Calculated properties

compound & space group & case & expt. & theory & remark & result \\
\hline
TaNbV$_{2}$O$_{10}$ & P1 & - & - & DD-RSH-CAM & - & calculated width of the largest electronic gap close to E$_{F}$ 4.613 eV; calculated E$_{gap}$ (HOMO-LUMO) 4.613 eV \\
Cd$_{2}$Zn$_{3}$S$_{5}$ & C2 & $\mathrm{In_{Zn}}$ (site 2 of 2), site fraction 1/9 & - & hybrid DFT (HSE06) & - & calculated width of the largest electronic gap close to E$_{F}$ 2.314 eV; calculated E$_{gap}$ (HOMO-LUMO) 0.000 eV \\
TiSn$_{3}$S$_{6}$Se$_{2}$ & P-3m1 & $\mathrm{V_{Sn}}^{0}$ (next to 3 S and 3 Se), 36-atom supercell & - & GW (G0W0 from PBEsol) & - & calculated width of the largest electronic gap close to E$_{F}$ 1.299 eV; calculated E$_{gap}$ (HOMO-LUMO) 1.299 eV \\
LiCoPO4 & C2/c & neutral O vacancy (3-fold site), 42-atom cell & undoped LiCoPO4 (Pnma): optical gap 4.6 eV (powder, main absorption edge in diffuse reflectance) & DFT-PBEsol & doubtful & calculated width of the largest electronic gap close to E$_{F}$ 0.554 eV \\
Ag$_{2}$In$_{2}$SeTe$_{3}$ & C2 & $\mathrm{Sb_{Te}}$ (site 1 of 2), site fraction 1/12 & - & hybrid DFT (HSE06) & - & calculated width of the largest electronic gap close to E$_{F}$ 0.632 eV; calculated E$_{gap}$ (HOMO-LUMO) 0.000 eV \\
In$_{5}$P$_{3}$As$_{2}$ & C2 & $\mathrm{Ga_{In}}$ (site 3 of 3), site fraction 1/20 & In5P3As2 (alloy, F-43m): band gap 0.93 eV (film, 4 K, photoluminescence) & DFT (r2SCAN) & - & calculated width of the largest electronic gap close to E$_{F}$ 0.669 eV; calculated E$_{gap}$ (HOMO-LUMO) 0.669 eV \\
Mg$_{3}$CdZn$_{3}$O$_{7}$ & R3m & $\mathrm{V_{Zn}}^{0}$ (site 3 of 3), 42-atom supercell & - & GAM & - & calculated width of the largest electronic gap close to E$_{F}$ 0.815 eV; calculated E$_{gap}$ (HOMO-LUMO) 0.000 eV \\
tetragonal STO & I4/mcm & - & band gap 3.26 eV (perovskite, single crystal, 3 K, optical absorption) & hybrid DFT (HSE06) & - & calculated width of the largest electronic gap close to E$_{F}$ 3.378 eV; calculated E$_{gap}$ (HOMO-LUMO) 3.378 eV \\
GaAl$_{3}$As$_{4}$ & P3m1 & $\mathrm{Ga_{As}}^{0}$ (site 7 of 8), 64-atom supercell & undoped Ga0.25Al0.75As (alloy, F-43m): band gap 2.0 eV (300 K, indirect, Schottky barrier photoresponse) & HISS & - & calculated width of the largest electronic gap close to E$_{F}$ 0.749 eV; calculated E$_{gap}$ (HOMO-LUMO) 0.000 eV \\
MgVO$_{3}$ & Cmcm & $\mathrm{Ru_{Mg}}$, site fraction 1/6 & - & DFT-PBEsol & - & calculated width of the largest electronic gap close to E$_{F}$ 0.209 eV; calculated E$_{gap}$ (HOMO-LUMO) 0.209 eV \\
B3 beryllium selenide & - & - & band gap 4.3 eV (adamantine, 300 K) & vdW-DF3-opt1 & - & calculated width of the largest electronic gap close to E$_{F}$ 2.602 eV; calculated E$_{gap}$ (HOMO-LUMO) 2.602 eV \\
thortveitite-type indium disilicate & - & $\mathrm{Hg_{In}}$, site fraction 1/6 & - & HISS & - & calculated width of the largest electronic gap close to E$_{F}$ 3.441 eV; calculated E$_{gap}$ (HOMO-LUMO) 1.908 eV; M$_{tot}$ per cell 1 μ_B; highest spin moment of any atom 0.313 μ_B \\
HfZr2TiS8 & P1 & - & - & HSE06+D3(BJ) & - & calculated width of the largest electronic gap close to E$_{F}$ 0.996 eV; calculated E$_{gap}$ (HOMO-LUMO) 0.996 eV \\
YWN3 & Cmcm & neutral W interstitial, 30-atom cell & - & TM & - & calculated width of the largest electronic gap close to E$_{F}$ 0.621 eV; calculated E$_{gap}$ (HOMO-LUMO) 0.402 eV \\
Zn$_{3}$Mo$_{2}$O$_{9}$ & P2$_{1}$/m & $\mathrm{Ag_{Zn}}$ (site 3 of 3), site fraction 1/6 & - & M06-SX & doubtful & calculated width of the largest electronic gap close to E$_{F}$ 2.877 eV \\
barium cadmium pyrophosphate (BaCdP$_{2}$O$_{7}$) & P-1 & $\mathrm{Ca_{Ba}}$, site fraction 1/4 & - & DD-RSH-CAM & - & calculated width of the largest electronic gap close to E$_{F}$ 8.161 eV; calculated E$_{gap}$ (HOMO-LUMO) 8.161 eV \\
aluminum oxide (Al$_{2}$O$_{3}$) & Cm & $\mathrm{V_{Al}}^{0}$, 30-atom supercell & undoped Al2O3 (phase not stated): band gap 9.0 eV (approximate) & DFT (r2SCAN) & - & calculated width of the largest electronic gap close to E$_{F}$ 2.991 eV; calculated E$_{gap}$ (HOMO-LUMO) 0.082 eV \\
Rb2OsF2Cl4 & C2/m & neutral Rb vacancy, 36-atom cell & - & B3LYP & - & calculated width of the largest electronic gap close to E$_{F}$ 0.992 eV; M$_{tot}$ per cell 9 μ_B; highest spin moment of any atom 1.368 μ_B \\
Al$_{2}$B$_{4}$N$_{5}$As & R3 & $\mathrm{B_{i}}^{0}$, 48-atom supercell & - & DFT (LDA) & - & calculated width of the largest electronic gap close to E$_{F}$ 1.194 eV; calculated E$_{gap}$ (HOMO-LUMO) 0.058 eV \\
Ga3AlP4 & I-42m & Sn substituting for P, 1 in 16 & - & hybrid DFT (HSE06) & - & calculated width of the largest electronic gap close to E$_{F}$ 1.097 eV; calculated E$_{gap}$ (HOMO-LUMO) 0.000 eV \\
CaMg$_{6}$VO$_{8}$ & P4/mmm & - & - & SCAN0 & doubtful & calculated width of the largest electronic gap close to E$_{F}$ 3.715 eV \\
Y$_{3}$ScO$_{6}$ & R-3 & $\mathrm{S_{O}}$ (site 1 of 2), 8.33% S doping & - & GLLB-SC & - & calculated width of the largest electronic gap close to E$_{F}$ 6.686 eV; calculated E$_{gap}$ (HOMO-LUMO) 6.686 eV \\
LiBa$_{4}$Sb$_{3}$O$_{12}$ & Im-3m & $\mathrm{Y_{Ba}}$, site fraction 1/8 & - & HISS & doubtful: the moment doesn't fit the electron count, so bands are partly filled on this k-mesh & calculated width of the largest electronic gap close to E$_{F}$ 3.839 eV; calculated E$_{gap}$ (HOMO-LUMO) 0.000 eV; M$_{tot}$ per cell 0.750 μ_B; highest spin moment of any atom 0.032 μ_B \\
Ca$_{6}$Si$_{2}$O & P2$_{1}$/c & $\mathrm{Sr_{Ca}}$ (site 1 of 3), site fraction 1/24 & - & GW (G0W0 from PBEsol) & - & calculated width of the largest electronic gap close to E$_{F}$ 0.804 eV; calculated E$_{gap}$ (HOMO-LUMO) 0.804 eV \\
CaMg2N2 & P-3m1 & Ge substituting for N, 1 in 18 & undoped CaMg2N2 (P-3m1): band gap 3.25 eV (powder, optical reflectance) & DFT (r2SCAN) & - & calculated width of the largest electronic gap close to E$_{F}$ 1.457 eV; calculated E$_{gap}$ (HOMO-LUMO) 0.000 eV \\
CdHg$_{3}$ZnTe$_{5}$ & R3m & $\mathrm{Sb_{Te}}$ (site 4 of 5), site fraction 1/20 & - & hybrid DFT (HSE06) & - & calculated width of the largest electronic gap close to E$_{F}$ 0.421 eV; calculated E$_{gap}$ (HOMO-LUMO) 0.000 eV \\
Mg$_{2}$HfTiN$_{4}$ & P2/m & $\mathrm{Hf_{Ti}}^{0}$, 32-atom supercell & - & hybrid DFT (HSE06) & - & calculated width of the largest electronic gap close to E$_{F}$ 1.684 eV; calculated E$_{gap}$ (HOMO-LUMO) 1.684 eV \\
KAg$_{2}$AlF$_{6}$ & R-3 & $\mathrm{Cs_{K}}$, site fraction 1/4 & - & HISS & - & calculated width of the largest electronic gap close to E$_{F}$ 5.514 eV; calculated E$_{gap}$ (HOMO-LUMO) 5.514 eV \\
MgTl$_{2}$SnTe$_{4}$ & I-42m & $\mathrm{Pb_{Sn}}$, site fraction 1/4 & - & LAK & - & calculated width of the largest electronic gap close to E$_{F}$ 0.592 eV; calculated E$_{gap}$ (HOMO-LUMO) 0.592 eV \\
In7GaP4As4 & Pmm2 & neutral O interstitial, 32-atom cell & - & DFT-PBEsol & - & calculated width of the largest electronic gap close to E$_{F}$ 0.204 eV; calculated E$_{gap}$ (HOMO-LUMO) 0.204 eV \\
Na$_{3}$InP$_{2}$O$_{8}$ & C2/m & - & - & r2SCAN0 & - & calculated width of the largest electronic gap close to E$_{F}$ 6.747 eV; calculated E$_{gap}$ (HOMO-LUMO) 6.747 eV \\
Cd$_{5}$HgSeTe$_{5}$ & P3m1 & $\mathrm{V_{Cd}}^{0}$ (site 4 of 5), 36-atom supercell & - & DFT (r2SCAN) & - & calculated width of the largest electronic gap close to E$_{F}$ 0.523 eV; calculated E$_{gap}$ (HOMO-LUMO) 0.000 eV \\